## TaNbRu4Cu2 [I4/mmm]
SevenNet-0 (machine-learned potential) results
remark: without LO-TO splitting
top optical phonon: 229 cm-1

## Ta2O5 [Cmmm]
optPBE-vdW results
remark: without LO-TO splitting
top optical phonon: 835 cm-1

## HfS [I41md]
HSE06 results
remark: without LO-TO splitting
top optical phonon: 363 cm-1

## Mg2CdZn2Se5 [R3m], on the lattice of Mg2CdZn2S5
PBEsol results
remark: without LO-TO splitting
top optical phonon: 386 cm-1

## BeZn3S2Se2 [Pm]
PBEsol results
remark: without LO-TO splitting
top optical phonon: 492 cm-1

## Zn5SSe3Te [R3m]
r²SCAN results
remark: without LO-TO splitting
top optical phonon: 319 cm-1

## HgSnSe [Cmme], -2% biaxial strain in the (001) plane
LDA results
remark: without LO-TO splitting
top optical phonon: 128 cm-1

## NiAs-type AlAs [P63/mmc], -1.2% biaxial strain in the (0001) plane
PET-MAD-S 1.6 (machine-learned potential) results
remark: without LO-TO splitting
top optical phonon: 381 cm-1
experimental value: unstrained AlAs (zinc blende, F-43m): highest zone-centre phonon 363 cm⁻¹ (Raman)

## Ga5Sc3N8 [P3m1]
r²SCAN results
remark: without LO-TO splitting
top optical phonon: 735 cm-1

## ZrNbSe4 [P2/m]
vdW-DF-cx results
remark: without LO-TO splitting
top optical phonon: 277 cm-1

## K2SrCdBiSb [I212121]
PBEsol results
remark: without LO-TO splitting
top optical phonon: 162 cm-1

## Cs2TeCl4I2 [I4/mmm], at 4.5 GPa
PBEsol results
remark: without LO-TO splitting
top optical phonon: 286 cm-1

## Ti2TaMo3 [Cmm2]
EAM (force field) results
remark: without LO-TO splitting
top optical phonon: 283 cm-1

## Sn3SeS5 [R3], -1.5% uniaxial strain along [11-20]
rVV10 results
remark: without LO-TO splitting
top optical phonon: 308 cm-1

## LiBiH6 [P312]
r²SCAN results
remark: without LO-TO splitting
top optical phonon: 1556 cm-1

## TeBr3 [Cm]
HSE06+D3 results
remark: without LO-TO splitting
top optical phonon: 238 cm-1

## PbHg2ZnTe4 [Pmm2]
PBEsol+D3 results
remark: without LO-TO splitting
top optical phonon: 199 cm-1

## HfZrS3Se [Cm]
rVV10 results
remark: without LO-TO splitting
top optical phonon: 304 cm-1

## CaSeO4 [I41/amd]
PBEsol results
remark: without LO-TO splitting
top optical phonon: 868 cm-1

## SrAl2H2 [P-3m1]
PBEsol results
remark: without LO-TO splitting
top optical phonon: 1338 cm-1

## CdZn5S4Te2 [P3m1]
Stillinger-Weber (force field) results
remark: without LO-TO splitting
top optical phonon: 442 cm-1

## Ba2AuCu [R3m], +2.4% uniaxial strain along [1-100]
r²SCAN results
remark: without LO-TO splitting
top optical phonon: 131 cm-1

## InGa3P2Sb2 [Pm], -1.5% uniaxial strain along [100]
HSE06 results
remark: without LO-TO splitting
top optical phonon: 345 cm-1

## KMg4Sb3 [R-3m]
optB88-vdW results
remark: without LO-TO splitting
top optical phonon: 299 cm-1